monoclinic Sb<sub>4</sub>PO<sub>4</sub>Cl (C2/m) by PBE (remark: doubtful: the gap is so narrow that the bands may be crossed or inverted) -> calculated bandgap energy 0.10 eV
rhombohedral PbTiBr<sub>6</sub> (R3), atomically thin sheet, 1 layer by PBE+D3(BJ) -> calculated bandgap energy 1.49 eV
cristobalite-type BAsO<sub>4</sub>, (100) slab, 4.6 Å film by PBE -> calculated bandgap energy 2.76 eV
3R-MoSe<sub>2</sub>, atomically thin sheet, 2 layers by PBE -> calculated bandgap energy 1.11 eV [measured: MoSe2 (3-layer polytype, R3m): optical gap = 1.51 eV (nanostructure, 2 layers, photoluminescence)]
orthorhombic Cs<sub>5</sub>Rb<sub>6</sub>NaO<sub>12</sub> (Pmm2) by HSE06@PBE -> calculated bandgap energy 2.95 eV
monoclinic Ga<sub>6</sub>P<sub>2</sub>As<sub>3</sub>Sb (Cm) by GW (G0W0@PBE) -> calculated bandgap energy 0.90 eV
trigonal TiSnSi<sub>2</sub>O<sub>8</sub> (P3) by HSE06 -> calculated bandgap energy 5.41 eV
orthorhombic Ga<sub>2</sub>AlAs<sub>3</sub> (Imm2), (100) slab, 8.1 Å film by HSE06@PBE -> calculated bandgap energy 1.76 eV
orthorhombic YGa<sub>2</sub>N<sub>3</sub> (Cmc2<sub>1</sub>) by r2SCAN+rVV10 -> calculated bandgap energy 2.88 eV
vacancy-ordered double perovskite Cs<sub>2</sub>PtBr<sub>6</sub>, (110) slab, 3.8 Å film by PBE0@PBE -> calculated bandgap energy 3.70 eV [measured: bulk Cs2PtBr6 (Fm-3m): optical gap = 1.88 eV (powder)]
monoclinic SnGeS<sub>2</sub>Se<sub>2</sub> (C2/m) by r2SCAN+D3(BJ) -> calculated bandgap energy 0.47 eV
orthorhombic BAlN<sub>2</sub> (Pmn2<sub>1</sub>), (010) slab, 20.2 Å film by HSE06@PBE (remark: doubtful: the step to a band edge, which was taken from another method's bands, may not hold here) -> calculated bandgap energy 0.43 eV
hexagonal Al<sub>2</sub>SeS (P6<sub>3</sub>mc), atomically thin sheet, 3 layers by HSE06@PBE -> calculated bandgap energy 2.20 eV
1T-HfS<sub>2</sub>, atomically thin sheet, 1 layer by optB88-vdW -> calculated bandgap energy 1.26 eV [measured: bulk HfS2 (P-3m1): band gap = 2.02 eV (300 K, transmittance and thermoreflectance)]
tetragonal TiS<sub>2</sub> (I-42d) by PBEsol -> calculated bandgap energy 1.38 eV [measured: TiS2 (P-3m1): band gap = 0.2 eV (approximate, degenerate semiconductor)]
orthorhombic Sb<sub>2</sub>Te<sub>3</sub> (Pnma), atomically thin sheet, 2 layers by PBE+D3 -> calculated bandgap energy 0.54 eV [measured: bulk Sb2Te3 (rhombohedral, R-3m): band gap = 0.3 eV]